DFT results

According to DFT (PBEsol), CoAg [#187] has an E_f of 0.46 eV/atom.
According to PET-OMat-S (machine-learned potential), LuCo2SnGe [#107] has an E_f of -0.37 eV/atom.
At the DFT-LDA level, MoCo [#221] (remark: doubtful: it includes the strain energy of another functional's geometry) shows an E_f of 0.33 eV/atom.
According to SevenNet-0 (machine-learned potential), InSc3O6 [Cm] has an E_f of -3.02 eV/atom.
At the DFT (PBEsol) level, KAlSiO4 [#159] shows an E_f of -2.86 eV/atom. In the lab, KAlSiO4 (kaliophilite) shows a formation enthalpy of -2121.9 kJ/mol (298.15 K).
At the MACE-MPA-0 (machine-learned potential) level, orthorhombic PtSi [Pnma] shows an E_f of -0.69 eV/atom. Experiment gives PtSi (Pnma) a formation enthalpy of -120 kJ/mol (298.15 K).
At the DFT (PBEsol) level, Hg2SnSe2Te [#44] shows an E_f of -0.21 eV/atom.
According to DFT-LDA, WRe3O12 [#25] has an E_f of -1.98 eV/atom.
According to DFT (PBEsol), ordered Zr0.75Ti0.25N [#166] has an E_f of -1.93 eV/atom.
According to PET-OMAD-S (machine-learned potential), Hf5Nb3N8 [#10] has an E_f of -1.67 eV/atom.
At the MACE-MPA-0 (machine-learned potential) level, BaBeTe2 [#166] shows an E_f of -0.59 eV/atom.
At the DFT (PBE) level, FeNiP4 [#123] shows an E_f of -0.17 eV/atom.
According to DFT (PBE), MnO2 [Fm-3m] has an E_f of -1.24 eV/atom. When MnO2 (pyrolusite, β, P42/mnm) is measured, the formation enthalpy is -520.03 kJ/mol.
At the r2SCAN meta-GGA level, RbLuTi2O6 [#38] shows an E_f of -3.20 eV/atom.
At the SevenNet-l3i5 (machine-learned potential) level, trigonal yttrium oxide fluoride (R-3m symmetry prior to optimization) shows an E_f of -3.87 eV/atom. When it is measured, the formation enthalpy is -1235 kJ/mol (powder, 298 K, oxide melt drop solution calorimetry).
According to DFT (PBE), Mg2CuZnO4 [#99] has an E_f of -1.78 eV/atom.
At the vdW-DF-cx level, manganese monotelluride [#166] shows an E_f of 0.10 eV/atom. In experiments on MnTe (hexagonal, P63/mmc), the formation enthalpy is -109.2 kJ/mol, or -0.5659 eV/atom (298 K).
According to rev-vdW-DF2, SiGe2C [R3m] has an E_f of 0.51 eV/atom.
At the DFT (PBE) level, CaTi2Sn2 [#129] (remark: doubtful: it includes the strain energy of another functional's geometry) shows an E_f of -0.06 eV/atom.
At the PET-OMat-S (machine-learned potential) level, Ta2NbAl6 [#21] shows an E_f of -0.11 eV/atom.
According to DFT (PBE), BaAl2ZrO6 [#123] (remark: doubtful: it includes the strain energy of another functional's geometry) has an E_f of -2.84 eV/atom.
According to PBE+U, EuZn2Ge2 [#129] has an E_f of -0.39 eV/atom.
At the DFT (PBEsol) level, LiPt2Ge [Fm-3m] shows an E_f of -0.54 eV/atom.
According to PBE+U, Li2MnOF3 [#12] has an E_f of -2.82 eV/atom.
At the r2SCAN meta-GGA level, BaSr2MgSn2O8 [P-3m1] shows an E_f of -2.44 eV/atom.
At the DFT (PBEsol) level, CsInI2 [#164] shows an E_f of -1.13 eV/atom.
At the MACE-MPA-0 (machine-learned potential) level, LaYO3 [P3m1] shows an E_f of -3.60 eV/atom.
At the RPBE level, CdCuO2 [#156] (remark: doubtful: it includes the strain energy of another functional's geometry) shows an E_f of -0.55 eV/atom.
At the MACE-MPA-0 (machine-learned potential) level, LiYHf2O6 [#123] shows an E_f of -3.26 eV/atom.
According to rev-vdW-DF2, ordered InTe0.5Se0.5 [#156] has an E_f of -0.37 eV/atom.
At the DFT (PBEsol) level, CdPbSe2 [#156] shows an E_f of -0.40 eV/atom.
According to optB88-vdW, Cu4As2Se [#187] has an E_f of 0.24 eV/atom.